Simulation summary

We ran DFT (PBE) on Zn2CdMgTe4 (Cm) (+0.75% isotropic strain within the (001) plane) and found that its lattice parameter a is 15.02 Å, its cell length b is 4.528 Å, its lattice parameter c is 7.788 Å, its crystal density is 4.956 g/cc, its mean distance to the closest neighbouring atom is 2.723 Å and its shortest Te nearest-neighbour distance is 2.683 Å.
We ran DFT (LDA) on AlGa3N3P (P3m1) and found that its E_f is -0.72 eV/atom.
When SnGeSb2Te5 (P1) (P1 order with 44% unlike pairs) is calculated with DFT (r2SCAN), the calculated electronic band gap is 0.00 eV.
We ran HSE06@PBE on an atomically thin sheet of GeSb2Se2Te2 (in-plane strain: +2.4%, biaxial) and found that its calculated electronic band gap is 0.71 eV.
We ran DFT (PBE) on NbTaP2 (P-6m2) and found that its bulk elastic modulus is 193 GPa.
We ran rVV10 on GeBi3InTe7 (P3m1) and found that its crystal density is 6.935 g/cc, its mean distance to the closest neighbouring atom is 3.088 Å, its lattice parameter a is 4.432 Å, its lattice parameter c is 24.04 Å and its mean bond length between the In site and its 6 nearest neighbours is 3.105 Å.
In the lab, InCuO2 (R-3m) shows a volume of 13.60 Å³/atom (diffraction). When InCuO2 (P4mm) is calculated with SevenNet-0 (machine-learned potential), the atomic volume is 13.8 Å3/atom.
We ran DFT (PBEsol) on Zn2CdCaO4 (Amm2) (+3% isotropic strain within the (010) plane) and found that its hole effective mass mh* harmonically averaged over directions is 0.524 m₀, its E_strain is 12.84 meV atom⁻¹ and its average in-plane stress (σxx + σyy)/2 (tensile > 0) is 4.860 GPa.